compound  symmetry  case  method  remark  maximum zone-center phonon frequency (no LO-TO splitting) [cm⁻¹]  expt.
LiInCl4  R-3m, #166  -  PET-OMat-S+D3(BJ) (machine-learned potential)  without LO-TO splitting  345  -
S  P3121, #152  -  PBE  without LO-TO splitting  487  S (Fddd): highest zone-centre phonon = 477 cm⁻¹ (the highest of the modes with A_g symmetry, below 20 K, by vibrational spectroscopy)
MoSi2-type Hf2Cu  -  +1.6% biaxial strain in the (001) plane, other dimensions held  r²SCAN  without LO-TO splitting  157  -
ScBi2FeO6  R3, #146  +2.25% biaxial strain in the (0001) plane, other dimensions held  PET-OMat-S (machine-learned potential)  not the ground state; without LO-TO splitting  600  -
SrHgPBr  Pmm2, #25  -  r2SCAN+D3(BJ)-ATM  without LO-TO splitting  349  -
2H-AlP  -  +3.38% shear strain between [11-20] and [0001]  PBEsol  without LO-TO splitting  433  -
CuI  P4/nmm, #129  -2% uniaxial strain along [110]  PET-OMAD-S+D3(BJ) (machine-learned potential)  without LO-TO splitting  178  unstrained CuI (F-43m): highest zone-centre phonon = 126 cm⁻¹ (300 K, inelastic neutron scattering)
xenotime YPO4  I41/amd  -  LDA  without LO-TO splitting  1060  highest zone-centre phonon = 1056 cm⁻¹ (295 K, micro-Raman)
L10 NiFe  P4/mmm  -  EAM (force field)  without LO-TO splitting  511  -
ZrTiO4  Pmma  -4.5% biaxial strain in the (001) plane, other dimensions held  PBEsol  without LO-TO splitting  818  unstrained ZrTiO4 (alloy, Pbcn): highest zone-centre phonon = 799 cm⁻¹ (Raman spectroscopy)
HfSSe  P3m1, #156  +3% uniaxial strain along [0001]  optB88-vdW  without LO-TO splitting  295  -
ordered Ge0.25Si0.75  Pmn21, #31  -  PBE  without LO-TO splitting  481  Ge0.25Si0.75 (diamond-type random alloy, Fd-3m): highest zone-centre phonon = 502 cm⁻¹ (film, 300 K, Raman scattering)
NbMo  Cmmm, #65  -  PBE  without LO-TO splitting  240  -
In4P2AsSb  P-42m, #111  -  PBEsol  without LO-TO splitting  291  -
rutile NiF2  P42/mnm, #136  +3% biaxial strain in the (001) plane  LDA  doubtful; without LO-TO splitting  415  -
Li2MgZrO4  I-4m2, #119  -0.8% uniaxial strain along [001]  PET-MAD-S 1.6 (machine-learned potential)  without LO-TO splitting  549  -